* Hf$_3$AlC$_2$ MAX phase: DFT-LDA (remark: doubtful: it includes the strain energy of another functional's geometry) E$_f$ -0.85 eV per atom
* TaVN$_2$ (P$\bar{6}$m2, No. 187): PET-OMAD-S (machine-learned potential) (remark: without LO-TO splitting) maximum zone-center phonon frequency (no LO-TO splitting) 640 cm^-1
* CoCu (Pmm2, No. 25), biaxially strained by +0.75% in the (001) plane: MEAM (force field) total energy per atom referenced to zero strain 0.899 meV per atom, average in-plane stress (tensile positive) 1.662 GPa
* MoS$_2$, sheet, in-plane uniaxial ε = +0.8%, ⊥ shortest lattice translation: GFN1-xTB (tight binding) (remark: without LO-TO splitting) maximum zone-center phonon frequency (no LO-TO splitting) 408 cm^-1
* BaSrBiCl (P4/mmm, No. 123): PET-OMat-S (machine-learned potential) shear modulus (VRH average) 13.95 GPa, E$_{Hill}$ 35.31 GPa, elastic stiffness coefficient c$_{11}$ 42.74 GPa, elastic stiffness coefficient c$_{12}$ 24.44 GPa, elastic stiffness coefficient c$_{13}$ 6.53 GPa, elastic stiffness coefficient c$_{33}$ 66.02 GPa
* cubic diamond (C), uniaxial strain ∥ [110]: -1%: GFN1-xTB (tight binding) theoretical VBM–CBM gap 5.85 eV; vs expt.: unstrained C (diamond, Fd-3m): band gap = 5.5 eV (bulk)
* Ti$_4$MoN$_3$ (P6$_3$/mmc, No. 194): DFT (PBEsol) average volume per atom 11.1 Å^3/atom
* Fe$_2$Co$_2$PdNi$_3$ (Pmm2, No. 25), shear strain of +4.5% between the [100] and [010] directions: DFT-LDA near-Fermi-level density of states (DOS, window half-width ≈ 0.2 eV) 0.781 states/eV per atom, spin polarization around the Fermi energy -57.71 %, largest atomic spin magnetic moment 2.859 μ_B
* low quartz (SiO$_2$): r2SCAN meta-GGA theoretical minimum direct energy gap 6.607 eV; vs expt.: SiO2 (P42/mnm): optical gap = 8.75 eV (single crystal, 290 K, optical absorption threshold)
* Cd2Mg2S3Te (Pmmm): r2SCAN meta-GGA average volume per atom 21.3 Å^3/atom
* Hf$_2$Si$_2$SeS (P4mm, No. 99), uniaxial [001] strain of +1.5%, laterally clamped: DFT (PBE) nearest-neighbor distance averaged over all atoms 2.645 angstrom, shortest bond length from Se to its first coordination sphere 2.746 angstrom, maximum first-shell bond length around selenium 2.746 angstrom
* Zr$_2$CSn MAX phase (P6$_3$/mmc, No. 194): DFT (PBEsol) near-Fermi-level density of states (DOS, window half-width ≈ 0.2 eV) 0.390 states/eV per atom, shear modulus (VRH average) 89.91 GPa, E$_{Hill}$ 222.1 GPa, elastic stiffness coefficient c$_{11}$ 246.8 GPa, elastic stiffness coefficient c$_{12}$ 66.66 GPa, elastic stiffness coefficient c$_{13}$ 95.42 GPa; vs expt.: Young's modulus = 178 GPa
* Hf2ZrO6 (Immm): r2SCAN meta-GGA length of lattice vector a 3.573 angstrom, unit-cell edge length b 5.053 angstrom, lattice constant c 10.72 angstrom, ρ 9.339 g cm⁻³, nearest-neighbor distance averaged over all atoms 2.181 angstrom, shortest bond length from O to its first coordination sphere 2.177 angstrom
* cubic SrZrO3 (Pm-3m): DFT (PBE) lowest zone-center optical phonon frequency (negative if imaginary) -74.21 cm^-1, ε$_∞$ (isotropic average) 4.561, isotropically averaged refractive index n(λ → ∞) 2.136, n$_e$ − n$_o$ 0.000
* Mo$_2$SSe$_3$ (P$\bar{6}$m2, No. 187), biaxially strained by -1.5% in the (0001) plane: GW (G0W0 from PBE) theoretical minimum direct energy gap 1.472 eV
* orthorhombic SiSe$_2$, biaxially strained by -1.5% in the (001) plane: r2SCAN+D3(BJ) length of lattice vector a 5.855 angstrom, unit-cell edge length b 9.526 angstrom, lattice constant c 5.843 angstrom, ρ 3.791 g cm⁻³, nearest-neighbor distance averaged over all atoms 2.280 angstrom, shortest bond length from Si to its first coordination sphere 2.280 angstrom; vs expt.: SiSe2 (Ibam): a = 6.003 Å (quoted from Pearson's Handbook, on the paper's own axes); unstrained SiSe2 (Ibam): density = 3.65 g/cm³
* Sr$_2$HfTiO$_6$ (P4/mmm, No. 123), at 12 gigapascals: DFT-LDA (remark: doubtful) harmonic average of the effective mass of holes over crystal directions 1.141 mₑ
* cubic SbRb$_3$ (Fm$\bar{3}$m, No. 225): HSE06@PBE theoretical minimum direct energy gap 1.226 eV; vs expt.: band gap = 1.0 eV (β)
* CaSrSn$_2$O$_6$ (I$\bar{4}$2m, No. 121): MACE-MPA-0 (machine-learned potential) lowest zone-center optical phonon frequency (negative if imaginary) -136.7 cm^-1
* HfZrSi2O8 (I-4m2), +3% biaxial strain in the (001) plane: DFT-LDA perpendicular strain ε$_⊥$ along the (001) normal -1.663 %
* ScVI$_6$ (P$\bar{3}$1m, No. 162): PBE+D3(BJ) ρ 4.999 g cm⁻³, nearest-neighbor distance averaged over all atoms 2.775 angstrom, length of lattice vector a 7.023 angstrom, lattice constant c 6.668 angstrom, mean distance between the iodine site and the 2 closest atoms 2.810 angstrom
* Rb2NiTe2 (Immm), +1% uniaxial strain along [010]: AM05 total energy per atom referenced to zero strain 0.274 meV per atom, uniaxial tensile stress (negative in compression) 0.258 GPa
* RhAl (Pm$\bar{3}$m, No. 221), constrained to the NiAl lattice: r2SCAN meta-GGA near-Fermi-level density of states (DOS, window half-width ≈ 0.2 eV) 0.185 states/eV per atom, mean magnitude of the group velocity on the Fermi surface 7.150 10⁵ m/s
* CuPt-ordered Ga$_2$PAs, uniaxial strain ∥ [11$\bar{2}$0]: +1.5%: MACE-MPA-0+D3(BJ) (machine-learned potential) average volume per atom 21.6 Å^3/atom
* vacancy-ordered double perovskite Rb2ZrCl6 (Fm-3m): DFT (PBEsol) bulk modulus B 13 GPa
* LiBiTiSnO$_6$ (R3, No. 146), uniaxial [11$\bar{2}$0] strain of +2.25%, laterally clamped: r2SCAN meta-GGA theoretical minimum direct energy gap 2.617 eV
* CsInHf$_2$O$_6$ (P4/mmm, No. 123), at 9 gigapascals: DFT (PBE) lowest zone-center optical phonon frequency (negative if imaginary) -176.3 cm^-1
* Hg4SeTe2S (Pm), Pm order with 62% unlike pairs: PBE+D3 energy relative to the Pm ordering with 46% unlike pairs 8.947 meV per atom
* Mn$_3$AlC (Pm$\bar{3}$m, No. 221), FM: DFT (PBE) E$_f$ -0.24 eV per atom
* Ga$_2$TeSe (P4/mmm, No. 123): PET-MAD-S 1.6 (machine-learned potential) average volume per atom 23.1 Å^3/atom
* MgCdZnTe$_3$ (P3m1, No. 156), biaxially strained by +1% in the (0001) plane: DFT (PBE) (remark: without LO-TO splitting) maximum zone-center phonon frequency (no LO-TO splitting) 252 cm^-1
* TiSnO$_4$ (Pmn2$_1$, No. 31): CHGNet 0.3.0 (machine-learned potential) average volume per atom 11.6 Å^3/atom